monoclinic Al$_3$InO$_6$ (space group Cm) | SevenNet-l3i5 (machine-learned potential) | E$_f$: -2.5 eV/atom
cubic LaLiNbO$_6$Ti (space group F$\bar{4}$3m) | PBE (remark: doubtful: it includes the strain energy of another functional's geometry) | E$_f$: -2.9 eV/atom
trigonal Ag$_2$Cu$_3$In$_4$Ni$_3$ (space group P3m1) | MACE-MPA-0 (machine-learned potential) | E$_f$: 0.0 eV/atom
cubic Ba$_2$O$_6$ReTi (space group Fm$\bar{3}$m) | r²SCAN (remark: doubtful: it includes the strain energy of another functional's geometry) | E$_f$: -2.9 eV/atom
tetragonal CrO$_6$Te (space group P4/mbm) | PBEsol | E$_f$: -1.1 eV/atom
monoclinic HfS$_4$Zr (space group P2$_1$/m) | r²SCAN (remark: doubtful: it includes the strain energy of another functional's geometry) | E$_f$: -1.8 eV/atom
Cu2AlGaO4 (space group P-3m1) | LDA | E$_f$: -1.9 eV/atom
In2GaP2Sb (space group P3m1) | PBE | E$_f$: -0.1 eV/atom
trigonal S$_5$Se$_3$Sn$_4$ (space group P3m1) | PBE+D3(BJ) | E$_f$: -0.2 eV/atom
ZnHgS2 (space group P-4m2) | r2SCAN+D4 | E$_f$: -0.6 eV/atom
Gd6Hf3W4Fe (space group P63/mmc) | PBE+U | E$_f$: 0.3 eV/atom
GeSe (space group Cmcm) | LDA | E$_f$: -0.2 eV/atom [expt.: GeSe (Pnma): formation enthalpy = -50.3 kJ/mol, or -0.26066 eV/atom (298.15 K)]
NbMoSe2Te2 (space group Pm) | SevenNet-l3i5 (machine-learned potential) (remark: doubtful: it includes the strain energy of another functional's geometry) | E$_f$: -0.5 eV/atom
tetragonal AsGaLa (space group I$\bar{4}$m2) | PET-OMat-S (machine-learned potential) | E$_f$: -0.8 eV/atom
monoclinic LuO$_7$ScSi$_2$ (space group C2) | vdW-DF-cx | E$_f$: -3.3 eV/atom
orthorhombic HfO$_6$PbSr$_2$ (space group Pmm2) | SCAN (remark: doubtful: it includes the strain energy of another functional's geometry) | E$_f$: -2.8 eV/atom
hexagonal Co$_3$Cu$_3$NiZn (space group P$\bar{6}$m2) | PBE (remark: doubtful: it includes the strain energy of another functional's geometry) | E$_f$: 0.1 eV/atom
In2AlAs2Sb (space group I-4m2) | PBE | E$_f$: -0.2 eV/atom
hexagonal AlGa$_2$N$_3$ (space group P6$_3$mc) | LDA | E$_f$: -1.1 eV/atom
trigonal Ge$_5$SSe$_9$ (space group P3m1) | LDA (remark: doubtful: it includes the strain energy of another functional's geometry) | E$_f$: -0.2 eV/atom
cubic Ni$_3$Ta (space group Fm$\bar{3}$m) | PET-OMat-S (machine-learned potential) | E$_f$: -0.2 eV/atom
rhombohedral CuO$_4$Sc$_2$ (space group R3m) | SevenNet-l3i5 (machine-learned potential) (remark: doubtful: it relaxed to a cell whose proportions differ from the given one's by over 8%) | E$_f$: -2.5 eV/atom
orthorhombic Al$_4$As$_3$N (space group Cmmm) | PET-OMAD-S (machine-learned potential) | E$_f$: -0.2 eV/atom
AgInTe2 (space group R-3m) | PET-OMat-S (machine-learned potential) | E$_f$: -0.2 eV/atom [expt.: AgInTe2 (I-42d): formation enthalpy = -115.1 kJ/mol, or -0.2982 eV/atom (powder, 298 K, solid-state EMF at 420-489 K)]
orthorhombic CSTa$_2$ (space group Amm2) | MACE-MPA-0 (machine-learned potential) | E$_f$: -0.3 eV/atom
monoclinic Ag$_2$GeS$_3$ (space group Cc) | PBEsol | E$_f$: -0.2 eV/atom [expt.: Ag2GeS3 (Cmc21): formation enthalpy = -198 kJ/mol (298 K, EMF)]
tetragonal Co$_4$Ge$_7$Nb$_4$ (space group I4/mmm) | PBE | E$_f$: -0.4 eV/atom
L10 iron palladium (space group P4/mmm), magnetic ordering: ferromagnetic | vdW-DF-C09 (remark: doubtful: it includes the strain energy of another functional's geometry) | E$_f$: 0.0 eV/atom
BaCa2S3 (space group P-3m1) | PET-OMat-S (machine-learned potential) | E$_f$: -2.1 eV/atom
tetragonal BaH$_2$ (barium dihydride) (space group P4$_2$/mnm) | PBE+D3(BJ) (remark: doubtful: it includes the strain energy of another functional's geometry) | E$_f$: -0.4 eV/atom [expt.: BaH2 (Pnma): formation enthalpy = -178.7 kJ/mol (298 K, standard enthalpy quoted from the National Bureau of Standards tables)]
hexagonal N$_2$S$_2$Y$_2$Zr (space group P$\bar{6}$m2) | vdW-DF-cx (remark: doubtful: it includes the strain energy of another functional's geometry) | E$_f$: -1.8 eV/atom
orthorhombic CuKO$_3$Y (space group Imm2) | r²SCAN | E$_f$: -2.1 eV/atom